First-principles data

Crystal & Symmetry & Case & lab value & Method & Result \\
\hline
Zn6Se5S & P31m & - & - & r2SCAN & average κ$_{L}$ at 300 K 13.19 W/m-K; basal-plane (⊥ c) lattice thermal conductivity at T = 300 K 12.92 W/m-K; c-axis component of the lattice thermal conductivity tensor at 300 K 13.73 W/m-K; average κ$_{L}$ at 300 K (isotopically pure) 13.74 W/m-K \\
anatase titanium dioxide & - & (100) in-plane biaxial strain of +1% & TiO2 (I41/amd): thermal conductivity = 13.9 W/(m K) (film, 345 nm, in the basal plane, 295 K, beam-offset time-domain thermoreflectance), thermal conductivity = 4.3 W/(m K) (film, 345 nm, along c, 295 K, time-domain thermoreflectance); TiO2 (anatase, I41/amd): thermal conductivity = 5.7 W/(m K) (300 nm polycrystalline sputtered film, through-thickness, electrical conductivity below 3 S/m, pulsed light heating thermoreflectance) & PET-MAD-S 1.6 (machine-learned potential) & average κ$_{L}$ at 300 K 7.287 W/m-K; basal-plane (⊥ c) lattice thermal conductivity at T = 300 K 8.632 W/m-K; c-axis component of the lattice thermal conductivity tensor at 300 K 4.597 W/m-K; average κ$_{L}$ at 300 K (isotopically pure) 7.303 W/m-K \\
rhombohedral CdCN$_{2}$ (cadmium cyanamide) & R-3m & - & - & PBEsol & average κ$_{L}$ at 300 K 6.644 W/m-K; average κ$_{L}$ at 300 K (isotopically pure) 6.693 W/m-K; basal-plane (⊥ c) lattice thermal conductivity at T = 300 K 5.709 W/m-K; c-axis component of the lattice thermal conductivity tensor at 300 K 9.131 W/m-K \\
rhombohedral Al4C3 & R-3m & +1% biaxial strain in the (10-10) plane & - & PET-OMAD-S (machine-learned potential) & average κ$_{L}$ at 300 K 19.17 W/m-K; basal-plane (⊥ c) lattice thermal conductivity at T = 300 K 20.62 W/m-K; c-axis component of the lattice thermal conductivity tensor at 300 K 16.28 W/m-K; average κ$_{L}$ at 300 K (isotopically pure) 19.22 W/m-K \\
NiAs-type barium oxide & - & - & BaO (Fm-3m): thermal conductivity = 3 W/(m K) (300 K, experimental value quoted from Landolt-Börnstein), thermal conductivity = 3 W/(m K) (ceramic, 298 K) & PBEsol & average κ$_{L}$ at 300 K 4.220 W/m-K; basal-plane (⊥ c) lattice thermal conductivity at T = 300 K 3.919 W/m-K; average κ$_{L}$ at 300 K (isotopically pure) 4.230 W/m-K \\
trigonal Ba$_{2}$CaS$_{3}$ & P-3m1 & - & - & PET-OMat-S (machine-learned potential) & average κ$_{L}$ at 300 K 2.875 W/m-K; basal-plane (⊥ c) lattice thermal conductivity at T = 300 K 3.030 W/m-K; c-axis component of the lattice thermal conductivity tensor at 300 K 2.566 W/m-K; average κ$_{L}$ at 300 K (isotopically pure) 2.889 W/m-K \\
MgSc2O4 & Fd-3m & - & - & PET-MAD-S 1.6 (machine-learned potential) & average κ$_{L}$ at 300 K 23.69 W/m-K; average κ$_{L}$ at 300 K (isotopically pure) 23.91 W/m-K \\
tetragonal Na$_{6}$S$_{2}$Se & I4/mmm & - & - & r2SCAN & average κ$_{L}$ at 300 K 3.550 W/m-K; basal-plane (⊥ c) lattice thermal conductivity at T = 300 K 3.853 W/m-K; c-axis component of the lattice thermal conductivity tensor at 300 K 2.943 W/m-K; average κ$_{L}$ at 300 K (isotopically pure) 3.571 W/m-K \\
Li2O & Fm-3m & +4.5% uniaxial strain along [111] & - & PET-OMat-S (machine-learned potential) & average κ$_{L}$ at 300 K 13.68 W/m-K; basal-plane (⊥ c) lattice thermal conductivity at T = 300 K 14.86 W/m-K; c-axis component of the lattice thermal conductivity tensor at 300 K 11.32 W/m-K; average κ$_{L}$ at 300 K (isotopically pure) 13.95 W/m-K \\
Mg3ZnO4 & R-3m & - & - & PET-OMAD-S (machine-learned potential) & average κ$_{L}$ at 300 K 10.63 W/m-K; basal-plane (⊥ c) lattice thermal conductivity at T = 300 K 12.86 W/m-K; c-axis component of the lattice thermal conductivity tensor at 300 K 6.157 W/m-K; average κ$_{L}$ at 300 K (isotopically pure) 11.03 W/m-K \\
Ca3S2Se & P-3m1 & -3.6% biaxial strain in the (10-10) plane & - & PET-MAD-S 1.6 (machine-learned potential) & average κ$_{L}$ at 300 K 11.43 W/m-K; basal-plane (⊥ c) lattice thermal conductivity at T = 300 K 11.97 W/m-K; c-axis component of the lattice thermal conductivity tensor at 300 K 10.36 W/m-K; average κ$_{L}$ at 300 K (isotopically pure) 12.04 W/m-K \\
monoclinic ordered Mg$_{0.5}$Zn$_{0.5}$O & C2/m & at p = 5 GPa & - & r2SCAN & average κ$_{L}$ at 300 K 12.57 W/m-K; average κ$_{L}$ at 300 K (isotopically pure) 12.84 W/m-K \\